DFT results

| crystal | space group | case | theory | remark | result | lab value |
|---|---|---|---|---|---|---|
| GaBPAs | P3m1 | -2.4% biaxial strain in the (0001) plane | r2SCAN+D4 | - | volume 16.0 Å^3/atom | - |
| Hf2 N5 Nb2 Ti1 | R3m, No. 160 | - | PET-OMat-S (machine-learned potential) | without LO-TO splitting | highest-frequency Γ mode without LO–TO splitting 541 cm-1 | - |
| Al1 Ga1 N3 Y1 | P3m1, No. 156 | constrained to the ScGaAlN3 lattice | LDA | - | electron effective mass m* 0.26 m0 | - |
| MnCoSn2O6 | R3 | +3% biaxial strain in the (0001) plane | rigid-ion Morse (force field) | not the ground state | E(ε) − E(0) 18.45 meV per atom; average in-plane stress (tensile positive) 8.315 GPa | - |
| SrHfCo2Ga10 | Pmmm | - | LDA | - | average DOS within approximately ±0.4 eV of the Fermi level 0.319 states/eV per atom | - |
| Cd1 Pb1 Se1 Te1 | R3m, No. 160 | under 8 GPa | PET-OMat-S (machine-learned potential) | - | volume 25.8 Å^3/atom | - |
| Bi1 O6 V2 | P42/mnm, No. 136 | - | PBE+U | - | lattice constant a 4.752 Å; lattice parameter c 9.555 Å | - |
| Au4 Zr3 | R-3, No. 148 | - | r2SCAN | - | calculated band gap 0.00 eV | - |
| Mo3 Nb1 S7 Se1 | P3m1, No. 156 | +1% (0001) biaxial strain | PBE+D3(BJ) | - | lattice constant a 3.234 Å; lattice parameter c 24.05 Å; calculated density 5.214 g/cm^3; mean nearest-neighbour (NN) spacing 2.434 Å; d_min(Nb–first shell) 2.450 Å; maximum first-shell Nb–neighbour separation r_max 2.451 Å | - |
| rock-salt CaO | Fm-3m | - | HSE06@PBE | - | calculated band gap 5.62 eV | band gap = 7.0 eV (NaCl type, approximate value) |
| orthorhombic ZnGeN2 | - | +2% (001) biaxial strain | PBE+D3 | - | volume 12.1 Å^3/atom | unstrained ZnGeN2 (Pna21): volume = 11.40 Å³/atom (diffraction) |
| O6 Pb2 Ru1 Ta1 | Pmm2, No. 25 | - | LDA | - | average DOS within approximately ±0.2 eV of the Fermi level 0.352 states/eV per atom; near-EF spin polarization -29.08 %; max. atomic spin moment ms 0.619 μ_B | - |
| klockmannite CuSe | - | under 9 GPa | PBEsol | - | volume 17.7 Å^3/atom | CuSe (P63/mmc) at ambient pressure: volume = 19.31 Å³/atom (diffraction) |
| Hf1 O4 Sn1 | P-421m, No. 113 | uniaxial [110] strain of -1.5% | r2SCAN | - | electron effective mass m* 0.44 m0 | - |
| Ba2 O1 Te1 | P3m1, No. 156 | under 4.5 GPa | PBE | doubtful | average ε∞ 5.544 | - |
| Cd1 O2 Pb1 | - | free-standing 2D crystal, both in-plane lattice constants changed by -1% | MS2 | doubtful | conduction band minimum below the vacuum level 2.51 eV | - |
| Co4 Ir1 | I4/mmm, No. 139 | - | MACE-MPA-0 (machine-learned potential) | - | volume 11.8 Å^3/atom | - |
| K1 Nb1 Se2 | P63/mmc, No. 194 | -3% (0001) biaxial strain, out-of-plane dimension fixed | PET-OMAD-S (machine-learned potential) | - | lowest ω_opt(Γ) (< 0 if imaginary) 42.95 cm-1 | - |
| MnPtCo2 | P4mm | - | r2SCAN | - | average DOS within approximately ±0.2 eV of the Fermi level 0.679 states/eV per atom; near-EF spin polarization -27.95 %; max. atomic spin moment ms 3.561 μ_B | - |
| Bi1 Nb1 Se4 | P-6m2, No. 187 | -3.6% (0001) biaxial strain | PBE | - | average DOS within approximately ±0.2 eV of the Fermi level 0.833 states/eV per atom | - |
| Mo3 Nb1 | R-3m, No. 166 | - | PBE | - | volume 16.3 Å^3/atom | - |
| C4 Nb1 Ta3 | C2/c, No. 15 | - | PBE | - | ΔHf -0.64 eV/atom | - |
| S4 Se1 Sn5 | Immm, No. 71 | - | MACE-MPA-0 (machine-learned potential) | without LO-TO splitting | highest-frequency Γ mode without LO–TO splitting 233 cm-1 | - |
| fcc Ru | - | - | PBE | - | volume 13.8 Å^3/atom | Ru (P63/mmc): volume = 13.57 Å³/atom (diffraction) |
| Al1 Ga3 O6 | R3, No. 146 | -1.5% (0001) biaxial strain | GFN1-xTB (tight binding) | - | volume 10.1 Å^3/atom | - |
| Al1 Fe1 Ni2 | P4/mmm, No. 123 | constrained to the Ni2MnFe lattice | revPBE | - | average DOS within approximately ±0.2 eV of the Fermi level 0.734 states/eV per atom; mean Fermi speed 3.373 10⁵ m/s; near-EF spin polarization -43.85 %; max. atomic spin moment ms 2.745 μ_B | - |
| Ge2 Pb1 Si1 | Pmm2, No. 25 | uniaxial [100] strain of +3% | PBE | - | E(ε) − E(0) 5.312 meV per atom; longitudinal stress in uniaxial tension (+) or compression (−) 2.049 GPa | - |
| SnGeTe2 | Pm | - | PBEsol | - | volume 28.7 Å^3/atom | - |
| Ge2 Si4 Ta3 | Fmm2, No. 42 | - | r2SCAN | - | calculated band gap 0.00 eV | - |
| Hf1 O4 Si1 | F-43m, No. 216 | - | HSE06@PBE | - | calculated band gap 6.37 eV | Hf1 O4 Si1 (amorphous): band gap = 6.0 eV |
| Bi1 Sb1 Te3 | C2/m, No. 12 | - | PET-OMat-S+D3(BJ) (machine-learned potential) | - | compression modulus 36 GPa | - |
| ilmenite-type MnSnO3 | R-3 | +0.75% uniaxial strain along [1-100] | PBEsol | - | lattice constant a 5.384 Å; lattice parameter c 14.40 Å; calculated density 6.141 g/cm^3; mean nearest-neighbour (NN) spacing 2.061 Å; d_min(Sn–first shell) 2.050 Å; maximum first-shell Sn–neighbour separation r_max 2.136 Å | unstrained MnSnO3 (R-3): a = 5.359, c = 14.505 Å (diffraction) |